Cs$_{2}$OsO$_{2}$F$_{4}$ [C2/m], +1.2% uniaxial strain along [001] | DD-r2SCANH | calculated energy gap 5.64 eV
chalcopyrite zinc silicon arsenide, at 1 GPa | PBEsol+D3 | volume 20.6 A^3/atom
zinc telluride, +2.25% biaxial strain in the (111) plane | HSE06 | calculated energy gap 1.93 eV; vs measured: unstrained ZnTe (zinc blende, F-43m): band gap 2.25 eV
BaFI [P$\bar{6}$m2] | LDA | calculated energy gap 3.37 eV
strontium calcium magnesium antimonide SrCa$_{2}$Mg$_{6}$Sb$_{6}$ [P$\bar{3}$1m] | PET-OMat-S (machine-learned potential) | speed of sound (shear waves, polycrystal) 2.510 km/s | Debye characteristic temperature from elastic data 268.1 K
Cd$_{2}$AsI [I$\bar{4}$2d], on the lattice of Cd2AsBr | HSE06 | calculated energy gap 1.57 eV
lanthanum zirconium niobium oxide LaZr$_{2}$NbO$_{8}$ [I$\bar{4}$] | PBEsol | ε$_{s}$ 35.1
lithium gold telluride LiAuTe$_{2}$ [P3m1] | r2SCAN | volume 29.0 A^3/atom
zirconium palladium silicide ZrPd$_{3}$Si$_{2}$ [P6/mmm] | HSE06 | density of states N(E) averaged over approximately E$_{F}$ ± 0.2 eV 0.781 states/eV per atom | modulus of rigidity (Hill average) 53.18 GPa | Hill Young's modulus E$_{H}$ 144.6 GPa | second-order elastic constant C$_{11}$ 211.1 GPa | second-order elastic constant C$_{12}$ 128.1 GPa | second-order elastic constant C$_{13}$ 146.5 GPa
InAl$_{7}$N$_{5}$AsP$_{2}$ [Pm] | AM05 | volume 14.4 A^3/atom
indium vanadate [I4$_{1}$/a] | r2SCAN+D3(BJ) | softest optical mode frequency at q = 0 (negative if unstable) 133.7 1/cm | ε$_{∞}$ (isotropic average) 5.320 | orientationally averaged refractive index in the long-wavelength limit 2.307 | extraordinary minus ordinary refractive index -0.139
RbAgTe [P4/nmm] | PET-OMAD-S (machine-learned potential) | softest optical mode frequency at q = 0 (negative if unstable) 16.47 1/cm
calcium bismuth hafnium oxide CaBi$_{2}$HfO$_{6}$ [R3], -3.6% biaxial strain in the (0001) plane, other dimensions held | MN15 | calculated direct band gap 5.996 eV | strain energy E$_{s}$ 37.02 meV/atom | average in-plane stress (tensile positive) -12.46 GPa
Ca4ClF7 [Pm] | PBEsol | ε$_{∞}$ (isotropic average) 2.431 | orientationally averaged refractive index in the long-wavelength limit 1.559
Ba$_{4}$N$_{2}$HI [R$\bar{3}$m], +0.75% uniaxial strain along [0001] | r2SCAN | ε$_{s}$ 56.2
lithium gold oxide LiAuO$_{2}$ [Cmcm] | HSE06 | calculated density 7.545 g/cm³ | mean nearest-neighbour (NN) spacing 2.011 Å | cell parameter a 3.415 Å | unit-cell edge length b 10.60 Å | unit-cell edge length c 5.739 Å | ⟨d⟩ from the Li site to its 6 NNs 2.331 Å
ZnSc2ZrN4 [I-4] | HSE06 | calculated density 4.460 g/cm³ | mean nearest-neighbour (NN) spacing 2.079 Å | cell parameter a 4.841 Å | unit-cell edge length c 9.613 Å | ⟨d⟩ from the Zr site to its 4 NNs 2.067 Å
LaCu2ZnHg [F222] | PET-OMat-S (machine-learned potential) | maximum zone-centre vibrational frequency of the computational cell 208.9 1/cm | alloy formation enthalpy from the I4/mmm parent compounds LaCu$_{2}$Zn$_{2}$ and LaCu$_{2}$Hg$_{2}$ 2.491 meV/atom
CoHgC4N4Se3S [P1], on the lattice of CdHgC4N4Se3S | r2SCAN | largest local magnetic moment (spin contribution) 2.494 Bohr magnetons
ScZrRh$_{2}$ intermetallic [Fm$\bar{3}$m] | SevenNet-l3i5 (machine-learned potential) | softest optical mode frequency at q = 0 (negative if unstable) 46.27 1/cm
Cs$_{2}$Ga$_{2}$As$_{2}$O [C2/m], +2.25% shear strain between [100] and [010] | PBEsol | strain energy E$_{s}$ 0.965 meV/atom | τ 0.531 GPa
La$_{2}$NbAsO$_{8}$ [I$\bar{4}$m2] | MACE-MPA-0+D3(BJ) (machine-learned potential) | speed of sound (shear waves, polycrystal) 2.610 km/s | Debye characteristic temperature from elastic data 348.1 K
BaLa$_{2}$Ga$_{3}$ intermetallic [P4/mmm], on the lattice of CaLa2Ga3 | r2SCAN | calculated energy gap 0.00 eV
AgCu$_{2}$AsTe$_{4}$ [I$\bar{4}$2m], +0.8% biaxial strain in the (001) plane | PET-OMAD-S (machine-learned potential) | strain energy E$_{s}$ 0.520 meV/atom | average in-plane stress (tensile positive) 0.388 GPa
TiMg$_{2}$ intermetallic [P6/mmm] | PBEsol | calculated energy gap 0.00 eV
calcium tantalum niobium arsenide Ca$_{4}$TaNbAs$_{6}$ [C2] | PET-OMat-S (machine-learned potential) | softest optical mode frequency at q = 0 (negative if unstable) 54.54 1/cm
MgCd2ZnO4 [R3m], +3.6% shear strain between [0001] and [11-20] | r2SCAN | strain energy E$_{s}$ 0.746 meV/atom | τ 0.482 GPa
GaSbO$_{3}$ [R3m] | HSE06 | calculated direct band gap 4.684 eV
barium beryllium tin oxide BaBeSnO$_{4}$ [Cm] | r2SCAN | hole effective mass (harmonic mean over directions) 2.740 m_0
MoNi2Al [P4/mmm] | r2SCAN+rVV10 | density of states N(E) averaged over approximately E$_{F}$ ± 0.2 eV 0.834 states/eV per atom | Fermi velocity averaged over the Fermi surface 3.551 10⁵ m/s
ordered Sn$_{0.1}$Ge$_{0.3}$Si$_{0.6}$ [R3m], -1.2% biaxial strain in the (0001) plane | r2SCAN0 | volume 21.5 A^3/atom
RhPt3 [P4/mmm] | PET-OMAD-S (machine-learned potential) | modulus of rigidity (Hill average) 83.78 GPa | Hill Young's modulus E$_{H}$ 227.8 GPa | second-order elastic constant C$_{11}$ 403.6 GPa | second-order elastic constant C$_{12}$ 183.1 GPa | second-order elastic constant C$_{13}$ 228.2 GPa | second-order elastic constant C$_{33}$ 351.1 GPa; vs measured: RhPt3 (alloy, Fm-3m): Young's modulus 201.3 GPa (compiled from Darling)